DFT results

At the DFT-r2SCAN level, AlSnO<sub>3</sub> in #162 shows a formation energy from the elements of -2.4 eV per atom.
According to DFT-r2SCAN, FeCo4Al3 in P4/mmm has a computed band gap of 0.0 eV.
At the the bands' velocities (r2SCAN, with PBEsol's spin-orbit correction) level, PdSnSe2 in R-3m (spin-orbit: if heavy) shows a ħω_p (r2SCAN, incl. any SOC correction) of 6.09 eV.
At the r2SCAN, intrinsic part, bands filled at 300 K level, Mg3Cd in P63/mmc (remark: two meshes differ by 36) shows a collinear spin Hall conductivity from r2SCAN with spins parallel to the spin current of 22 ħ/e S/cm.
At the r2SCAN+rVV10 level, CaBi<sub>2</sub>Ta<sub>2</sub>O<sub>9</sub> in #139 shows a cell volume per atom of 13 A^3/atom. As measured, CaBi2Ta2O9 (Cmc21) has a volume of 13.21 Å³/atom (diffraction).
At the DFT-r2SCAN level, CaIr<sub>4</sub>Si<sub>3</sub> in #123 shows an electrical resistivity due to phonon scattering at room temperature in the direction of highest conductivity, calculated with r²SCAN of 11.04 μΩ-cm.
According to DFT-r2SCAN, Pd<sub>4</sub>Cu<sub>5</sub>Al in #2 has a √⟨v_F²⟩ of 8.20 10⁵ m/s, a plasma frequency along the a axis of 6.31 eV, a plasma frequency along the b axis of 6.10 eV and a plasma frequency ω<sub>p</sub> along c of 5.44 eV.
According to DFT-r2SCAN, Zr3AlC4 in Pm-3m has a calculated density of 5.81 g/cm³, a formation energy with respect to competing phases of 330 meV atom⁻¹, a cohesion energy of 6.88 eV per atom and a N(E<sub>F</sub>) of 0.38 per eV per atom.
At the r2SCAN+rVV10 level, ordered Hg<sub>0.5</sub>Zn<sub>0.5</sub>Te<sub>0.75</sub>S<sub>0.25</sub> in #5 shows a calculated density of 6.85 g/cm³, a formation energy with respect to competing phases of 72 meV atom⁻¹ and a cohesion energy of 2.32 eV per atom.
According to DFT-r2SCAN, the (100) facet of CaYAlO<sub>4</sub> in #107 has an IP of 5.0 eV.
According to DFT-r2SCAN, Sm2Tc3Si4 in P-1 has a calculated density of 7.85 g/cm³, a formation energy with respect to competing phases of 26 meV atom⁻¹ and a N(E<sub>F</sub>) of 0.35 per eV per atom.
At the DFT-r2SCAN level, PbMg<sub>2</sub>O<sub>4</sub> in #55 shows a magnetic moment of 0.0 μ_B/atom.
At the DFT-r2SCAN level, C15 CsBi<sub>2</sub> shows a magnetic moment of 0.0 μ_B/atom.
According to r2SCAN+rVV10, ErNi2P2 in I4/mmm has a cell volume per atom of 14 A^3/atom.
At the r2SCAN+rVV10 level, PtSi3P2 in P1 shows a calculated density of 5.54 g/cm³, a formation energy with respect to competing phases of -59 meV atom⁻¹ and a cohesion energy of 5.07 eV per atom.
At the G0W0 with spin-orbit coupling level, BaIn4Te7 in Pc shows a computed band gap of 1.9 eV.